- 10H-ZnS, (0001)-plane biaxial strain: -1.6%: r²SCAN mean atomic volume 19.1 Å³/atom; vs expt.: unstrained ZnS (10-layer polytype, P63mc): volume 19.76 Å³/atom (diffraction)
- Nb3Si2 [P4/mbm]: HSE06 formation energy per atom -0.78 eV atom⁻¹
- MoRh2Al3 [P4/mmm]: PBEsol formation energy per atom -0.71 eV atom⁻¹
- LuRhF6 [R-3]: PET-OMat-S (machine-learned potential) lowest optical-branch frequency at the BZ center (negative for an imaginary mode) 88.06 cm^-1
- Pt5SnP [P4/mmm]: HSE06 mean atomic volume 15.7 Å³/atom
- PtAu2 [I4/mmm]: r²SCAN lattice parameter a 2.859 angstrom, unit-cell parameter c 12.26 angstrom, crystallographic density Dx 19.52 g/cm3, average nearest-neighbor distance ⟨dNN⟩ 2.851 angstrom
- Rb2KTlI4 [P2/m]: LAK (remark: doubtful) effective mass of electrons 0.53 m_e
- SnGeSTe [Cm]: HSE06 calculated band-gap energy 0.53 eV
- CsNbO3 [P4mm]: r²SCAN lowest optical-branch frequency at the BZ center (negative for an imaginary mode) 91.49 cm^-1, mean phonon thermal conductivity κph at a temperature of 300 K 3.818 W/m·K, phonon thermal conductivity κph in the plane normal to c at 300 K 4.844 W/m·K, κL,c(300 K) 1.765 W/m·K, average κL at 300 K (isotopically pure) 3.822 W/m·K
- MnSnS4 [P2/m], applied [010]–[001] shear of +1.5%: r2SCAN+rVV10 average nearest-neighbor distance ⟨dNN⟩ 2.406 angstrom, shortest Sn nearest-neighbour distance 2.527 angstrom, first-shell Sn bond distance (max.) 2.549 angstrom
- α-B6O, external pressure of 4 GPa: optPBE-vdW mean atomic volume 7.3 Å³/atom; vs expt.: B6O (R-3m) at ambient pressure: volume 7.37 Å³/atom (diffraction)
- TiVGe4 [F222]: HSE06 formation energy per atom -0.29 eV atom⁻¹
- TaCuAg [P4/nmm]: HSE06 (remark: doubtful: it includes the strain energy of another functional's geometry) formation energy per atom 0.10 eV atom⁻¹
- SrMgIrGa [R3m], on the lattice of SrMgNiGa: HSE12 calculated band-gap energy 0.00 eV
- CsRbKP [F-43m]: PBEsol+D3 (remark: without LO-TO splitting) ω_max(Γ) 122 cm^-1
- Al2BiAsTe4 [P2/m]: LDA (remark: without LO-TO splitting) ω_max(Γ) 235 cm^-1